{"formula": "Ga2AlP2As", "sg": "P3m1", "case": "+1% uniaxial strain along [1-100]", "xc": "GGA-PBEsol", "lattice constant a [Å]": 3.929, "lattice constant c [Å]": 9.550, "density [g/cm³]": 3.972, "mean distance to the nearest neighbour [Å]": 2.374, "shortest distance from Ga to its first shell of neighbours [Å]": 2.357, "longest distance from Ga to its first shell of neighbours [Å]": 2.449}
{"formula": "AlAs", "sg": "Pa-3", "xc": "GGA-PBEsol", "bulk modulus [GPa]": 72, "observed": "AlAs (zincblende, F-43m): bulk modulus 77 GPa"}
{"formula": "Fe2O3", "sg": "R-3c", "case": "+0.5% equibiaxial strain in (10-10)", "xc": "GGA-PBEsol", "volume [Å³/atom]": 8.5, "observed": "unstrained Fe2O3 (C2/c): volume 10.07 Å³/atom (293 K, diffraction)"}
{"formula": "TiF3", "case": "sheet", "xc": "r²SCAN", "energy of formation [eV/atom]": -3.51}
{"formula": "CaSe", "sg": "Fm-3m", "case": "in the unit cell of PbSe", "xc": "GGA-PBEsol", "mean distance to the nearest neighbour [Å]": 3.051, "mean distance from the Ca site to its 6 nearest neighbours [Å]": 3.051}
{"formula": "ReSSe", "sg": "R3m", "xc": "rVV10", "energy of formation [eV/atom]": -0.19}
{"formula": "6H-ZnS", "sg": "P6_3mc", "xc": "r2SCAN0", "calculated smallest direct gap [eV]": 4.306, "observed": "band gap 3.84 eV (6H)"}
{"formula": "B4N3P", "sg": "Pmm2", "xc": "PBE+D3(BJ)", "remark": "without LO-TO splitting", "top optical phonon [cm-1]": 1531}
{"formula": "YAu2Si2", "sg": "I4/mmm", "xc": "GGA-PBEsol", "energy of formation [eV/atom]": -0.65}
{"formula": "HfZrO4", "sg": "P-4m2", "xc": "MACE-MPA-0+D3(BJ) (machine-learned potential)", "lowest optical phonon at the zone centre (negative if imaginary) [cm⁻¹]": 67.02}
{"formula": "MnFe3P4O16", "sg": "Pm", "xc": "PBE+U", "largest spin moment on one atom [μB]": 4.340}
{"formula": "Mg2Zn2S3Se", "sg": "P3m1", "xc": "GGA-PBEsol", "volume [Å³/atom]": 21.7}
{"formula": "BiTaO4", "sg": "I4_1/amd", "case": "-3% [001] uniaxial strain, lateral dimensions fixed", "xc": "GGA-PBEsol", "energy relative to the unstrained cell [meV/atom]": 12.08, "uniaxial stress, positive in tension [GPa]": -8.176}
{"formula": "Sb2Se3", "sg": "Pnma", "case": "-0.75% biaxial strain in the (100) plane", "xc": "PET-MAD-S 1.6+D3(BJ) (machine-learned potential)", "energy relative to the unstrained cell [meV/atom]": 0.601, "mean in-plane stress, positive in tension [GPa]": -0.460}
{"formula": "Li2CdPb", "sg": "F-43m", "xc": "GGA-PBE", "density of states within about 0.2 eV of the Fermi level [states/eV per atom]": 0.172}
{"formula": "GeSi2N4", "sg": "R3m", "case": "at 16 GPa", "xc": "r²SCAN", "volume [Å³/atom]": 8.4}
{"formula": "ScPb2SbO6", "sg": "P4/mmm", "case": "+2.4% equibiaxial strain in (100)", "xc": "r²SCAN", "hole mass (harmonic mean over directions) [m_e]": 0.631, "energy relative to the unstrained cell [meV/atom]": 13.68, "mean in-plane stress, positive in tension [GPa]": 6.571}
{"formula": "Al4PAs3", "sg": "Amm2", "xc": "PBE0", "calculated band gap [eV]": 2.71}
{"formula": "AgAu3O8", "sg": "Amm2", "xc": "SevenNet-l3i5 (machine-learned potential)", "remark": "doubtful: it includes the strain energy of another functional's geometry", "energy of formation [eV/atom]": 0.25}
{"formula": "MgN2", "sg": "I4/mmm", "xc": "rev-vdW-DF2", "density of states within about 0.2 eV of the Fermi level [states/eV per atom]": 0.514, "mean Fermi velocity [10⁵ m/s]": 4.235}
{"formula": "SrBiO2I", "sg": "Cmcm", "case": "+0.5% equibiaxial strain in (010)", "xc": "GGA-PBEsol", "lattice constant a [Å]": 5.888, "lattice constant b [Å]": 13.33, "lattice constant c [Å]": 5.771, "density [g/cm³]": 6.680, "mean distance to the nearest neighbour [Å]": 2.535, "shortest distance from I to its first shell of neighbours [Å]": 3.517, "observed": "SrBiO2I (Cmcm): a = 5.872, b = 13.534, c = 5.736 Å (diffraction, on the paper's own axes)"}
{"formula": "Ga3AlN4", "sg": "Pm", "xc": "GGA-PBEsol", "hole mass (harmonic mean over directions) [m_e]": 0.572}
{"formula": "In5AlN4P2", "sg": "Cm", "case": "+1.2% axial strain in the [100] direction", "xc": "GGA-PBE", "energy relative to the unstrained cell [meV/atom]": 0.870, "uniaxial stress, positive in tension [GPa]": 1.359}
{"formula": "SnHg3Se3Te", "sg": "P4mm", "xc": "rev-vdW-DF2", "density of states within about 0.2 eV of the Fermi level [states/eV per atom]": 0.366}